Task: estimate the DFT-r2SCAN result for TiMnO3 [R3c] (at 10 GPa).
Answer: largest spin moment on one atom 4.392 μB
Experiment gives TiMnO3 (R3c) at ambient pressure an ordered moment of 3.9 μB (for Mn, 2 K, neutron diffraction).

Q: What does r²SCAN+rVV10 give for nickel(II) orthosilicate [Fd-3m]?
A: The largest spin moment on one atom is 1.664 μB.
As measured, Ni2SiO4 (Pnma) has an ordered moment of 2.03 μB (for Ni, 2 K, neutron powder diffraction).